Computed values

Within PBE+D3(BJ), ordered Mg₀.₃₇₅Zn₀.₆₂₅O (No. 156) is found to have a calculated E_g of 1.39 eV.
Ga5P4As (R3m) (at 1 GPa) was studied in DFT-PBEsol, where its volume change equals -1.176 %.
Within PBE+SOC, NaCl-type cerium monoxide ((111) in-plane biaxial strain of -0.5%) (remark: doubtful) is found to have a N(E) within ~0.2 eV of E_F of 1.577 states/eV per atom.
wurtzite cadmium selenide (No. 186) ((0001) in-plane biaxial strain of +0.75%) was studied in vdW-DF-C09, where its atomic volume equals 28.2 Å³/atom. In the lab, unstrained CdSe (P63mc) shows a volume of 28.05 Å³/atom (diffraction).
Within SevenNet-0 (machine-learned potential), ordered Mg₂Ge₀.₅Si₀.₅O₄ (No. 156) (remark: without LO-TO splitting) is found to have a top zone-centre optical mode of 922 1/cm.
2H-gallium phosphide ((0001) in-plane biaxial strain of +3%) was studied in PBE+D2, where its atomic volume equals 20.8 Å³/atom. Experimentally, unstrained GaP (F-43m) has a volume of 20.24 Å³/atom (diffraction).
FeAgK₂H₆ (No. 123) was studied in DFT-PBEsol, where its lowest zone-centre optic mode frequency (negative when imaginary) equals 72.56 1/cm.
TaNbC2 (Pmm2) was studied in PET-OMAD-S (machine-learned potential), where its enthalpy of formation equals -0.26 eV per atom.
rutile molybdenum dioxide was studied in PBE+D3(BJ)-ATM, where its N(E) within ~0.2 eV of E_F equals 0.317 states/eV per atom, its spin polarization near the Fermi level equals 59.91 % and its largest single-site spin moment (m_max) equals 1.127 μ_B.
Within DFT-PBE, Al₂ScLaO₆ (No. 123) is found to have an enthalpy of formation of -3.08 eV per atom.
CoRh (No. 221) was studied in MACE-MPA-0 (machine-learned potential), where its relative total energy (P6̄m2 phase taken as zero) equals 126.4 meV per atom.
A two-dimensional (2D) nanosheet of lead(II) oxide (PbO) (biaxially strained in plane by +1.5%) was studied in WC, where its calculated minimum direct band gap equals 2.484 eV.
Pb₃Si₂C₃ (No. 156) was studied in PET-OMat-S (machine-learned potential), where its enthalpy of formation equals 0.88 eV per atom.
Within DFT-PBEsol, ordered InAs₀.₅Sb₀.₅ (No. 115) is found to have a theoretical density of 5.643 g/cc, an avg. NN distance r_NN of 2.702 angstrom, a lattice constant a of 4.461 angstrom, a c of 6.305 angstrom and a ⟨d⟩ from the In site to its 4 NNs of 2.733 angstrom.
Within SevenNet-l3i5 (machine-learned potential), AgZnNiPd (No. 8) is found to have a bulk modulus of 129 GPa.
Within DFT (LDA), In₂ScYN₄ (No. 166) (remark: doubtful) is found to have a m_e* of 0.58 mₑ.